In5GaP6 [P3m1, no. 156] (-2% (0001) biaxial strain) was studied in PBEsol, where its theoretical smallest direct gap equals 0.520 eV.
Within HSE06, Sr3NiO4 [Pm-3m] (remark: not the ground state; doubtful) is found to have an electron effective mass of 0.63 electron masses.
Within PBEsol, ordered Al0.6In0.4N [Immm, no. 71] is found to have a hole mass (harmonic mean over directions) of 0.580 m_e.
Within HSE06, Cs2Rb2AgAuP2 [C2, no. 5] is found to have a theoretical smallest direct gap of 1.627 eV and a hole mass (harmonic mean over directions) of 1.607 m_e.
Within MS-PBEl, Ti2Pt3S3Se7 [P3m1, no. 156] is found to have a density of states within about 0.4 eV of the Fermi level of 0.213 states/eV per atom.
Within PET-OMat-S (machine-learned potential), CsRbCdFeH6 [P3m1, no. 156] is found to have a lowest optical phonon at the zone centre (negative if imaginary) of 53.66 cm⁻¹.
Within LDA, In2BiP [P-4m2, no. 115] is found to have a formation energy of 0.00 eV per atom.
BeCd3S4 [I-42m, no. 121] (uniaxial strain ε = +1% along [110]) was studied in HSE06, where its electron effective mass equals 0.21 electron masses.
Within r2SCAN, Al6PSb5 [Pmmm, no. 47] (at 4.5 gigapascals) is found to have a lattice constant a of 3.150 Å, a lattice constant b of 7.040 Å, a lattice constant c of 10.64 Å, a density of 5.641 g/cm³, a mean distance to the nearest neighbour of 2.822 Å and a shortest distance from P to its first shell of neighbours of 2.578 Å.
AgCu2Al4 [R-3m, no. 166] (at 6 gigapascals) was studied in PBEsol, where its volume equals 14.0 Å³ per atom.
Within PBEsol, SnGe2SeTe2 [Cm] (+1.5% uniaxial strain along [010]) is found to have a volume of 26.6 Å³ per atom.
GaAlSe3 [Cmc21, no. 36] was studied in rev-vdW-DF2, where its formation energy equals -0.71 eV per atom.
Within rSCAN, BaLa2FeO6 [R-3] is found to have a largest spin moment on one atom of 1.907 μB.
Cs2SrS2O8 [R-3m, no. 166] was studied in SevenNet-l3i5 (machine-learned potential), where its formation energy equals -2.02 eV per atom.
Within SevenNet-l3i5 (machine-learned potential), Pb3O4 [Pbam, no. 55] (at 3 gigapascals) is found to have a volume of 16.5 Å³ per atom. Experimentally, Pb3O4 (P42/mbc) at ambient pressure has a volume of 18.20 Å³/atom (293 K, diffraction).
Within HSE06, Ag2UO4 [I4/mmm, no. 139] is found to have a density of 7.897 g/cm³, a mean distance to the nearest neighbour of 2.066 Å, a lattice constant a of 4.410 Å, a lattice constant c of 11.20 Å and a mean distance from the Ag site to its first shell of neighbours of 2.238 Å.